{"formula": "O6 Sn1 Sr2 Zr1", "sg": "I4/m", "case": "ε_biax = -0.75% in the (001) plane", "xc": "DFT-PBEsol", "cell volume per atom [Å³ per atom]": 13.4}
{"formula": "Ge1 Pb3 Si6", "sg": "R3m", "xc": "PET-MAD-S 1.6 (machine-learned potential)", "C44 [GPa]": 27.77}
{"formula": "Si4 Ti3 Zr1", "sg": "Pm", "case": "pressurized to 2 GPa", "xc": "WC", "density of electronic states g(E) within roughly 0.2 eV on either side of the Fermi level [states/eV per atom]": 0.288}
{"formula": "Mo1 Pb2", "sg": "P6₂22", "xc": "PET-OMAD-S (machine-learned potential)", "C44 [GPa]": 41.60, "Voigt-Reuss-Hill Poisson ratio ν_VRH": 0.328, "isotropic aggregate VP [km/s]": 3.439, "vt (polycrystal) [km/s]": 1.738, "θD^el [K]": 207.9}
{"formula": "TiB (titanium monoboride)", "sg": "Pnma", "case": "ε_biax = +1% in the (100) plane", "xc": "DFT-PBE", "density of electronic states g(E) within roughly 0.2 eV on either side of the Fermi level [states/eV per atom]": 0.527, "strain-induced change in total energy [meV per atom]": 3.080, "average in-plane stress (σxx + σyy)/2 (tensile > 0) [GPa]": 4.538}
{"formula": "Te", "sg": "Pm-3m", "case": "at 2 GPa", "xc": "DFT (LDA)", "cell volume per atom [Å³ per atom]": 29.8, "experiment": "Te (P3121) at ambient pressure: volume 33.94 Å³/atom (diffraction)"}
{"formula": "B6 Nd2 Ni9", "sg": "P6/mmm", "xc": "DFT-PBE", "cell volume per atom [Å³ per atom]": 11.7}
{"formula": "Ir3 O8 W1", "sg": "C2/m", "case": "ε_biax = -0.75% in the (100) plane", "xc": "PET-MAD-S 1.6 (machine-learned potential)", "cell volume per atom [Å³ per atom]": 10.9}
{"formula": "Co1 Hf1 Ni1 Si2", "sg": "I-4m2", "case": "ε_biax = +0.75% in the (100) plane", "xc": "PET-OMat-S (machine-learned potential)", "strain-induced change in total energy [meV per atom]": 1.208, "average in-plane stress (σxx + σyy)/2 (tensile > 0) [GPa]": 1.935}
{"formula": "As2 In6 P3 Sb1", "sg": "P31m", "case": "(0001)-plane biaxial strain: +2%, cell clamped out of plane", "xc": "DFT-PBE", "remark": "without LO-TO splitting", "highest Γ-point phonon frequency [cm⁻¹]": 278}
{"formula": "Al8 Co3 Ni4 Rh1", "sg": "P4/mmm", "xc": "PET-OMat-S (machine-learned potential)", "bulk modulus B0 [GPa]": 165}
{"formula": "Ge1 Hf1 O10 W2", "sg": "Pmm2", "case": "(001)-plane biaxial strain: -3%, cell clamped out of plane", "xc": "SevenNet-l3i5 (machine-learned potential)", "strain-induced change in total energy [meV per atom]": 36.40, "average in-plane stress (σxx + σyy)/2 (tensile > 0) [GPa]": -15.26}
{"formula": "C1 Ga4", "sg": "R-3m", "case": "ε_biax = -0.5% in the (0001) plane", "xc": "DFT-PBE", "cell volume per atom [Å³ per atom]": 19.7}
{"formula": "Al1 Cu2 Ga1 O4", "sg": "P-3m1", "xc": "DFT-PBE", "bulk modulus B0 [GPa]": 159}
{"formula": "Y₂O₃ (yttrium(III) oxide)", "sg": "P-42₁c", "case": "(110)-plane biaxial strain: +2.4%, cell clamped out of plane", "xc": "HSE06@PBE", "theoretical bandgap energy [eV]": 4.82, "experiment": "unstrained Y2O3 (Ia-3): band gap 5.6 eV (approximate value)"}
{"formula": "In1 N2 Sc1", "sg": "R-3m", "xc": "DFT-PBE", "theoretical bandgap energy [eV]": 1.90}
{"formula": "Cd1 Hg4 Se5", "sg": "I-4m2", "xc": "DFT-PBE", "ΔEf [eV per atom]": -0.28}
{"formula": "Al4 As3 Sb1", "sg": "Pmm2", "xc": "DFT-r2SCAN", "vt (polycrystal) [km/s]": 3.276, "θD^el [K]": 373.4}
{"formula": "bcc metallic lithium", "xc": "DFT-PBE", "density of electronic states g(E) within roughly 0.2 eV on either side of the Fermi level [states/eV per atom]": 0.483, "average band velocity magnitude at EF [10⁵ m/s]": 8.329, "G_VRH [GPa]": 4.46, "E_Hill [GPa]": 12.10, "C11 [GPa]": 15.20, "C12 [GPa]": 13.63, "experiment": "shear modulus 4.2 GPa (β (bcc, A2)), Young's modulus 11.5 GPa (bcc), C11 13.5 GPa (bcc, 298 K), C12 11.44 GPa (bcc, single crystal, 298 K)"}
{"formula": "Hf2 Se6 Zr1", "sg": "P-3m1", "xc": "rev-vdW-DF2", "cell volume per atom [Å³ per atom]": 25.4}
{"formula": "Mn1 O8 Zn6", "sg": "Fm-3m", "xc": "DFT (LDA)", "ΔEf [eV per atom]": -1.64}
{"formula": "H8 Li2 Ti1 Zn1", "sg": "P-1", "case": "pressurized to 10 GPa", "xc": "CHGNet 0.3.0 (machine-learned potential)", "cell volume per atom [Å³ per atom]": 6.6}
{"formula": "Au1 Cu3 Mg2", "sg": "R-3m", "xc": "EAM (force field)", "remark": "doubtful: it relaxed to a cell whose proportions differ from the given one's by over 8%", "cell volume per atom [Å³ per atom]": 16.1}
{"formula": "Ag1 Li1 Nb2 O6", "sg": "R32", "case": "lattice parameters set to LiOs₂AgO₆ values", "xc": "SCAN", "theoretical bandgap energy [eV]": 1.65}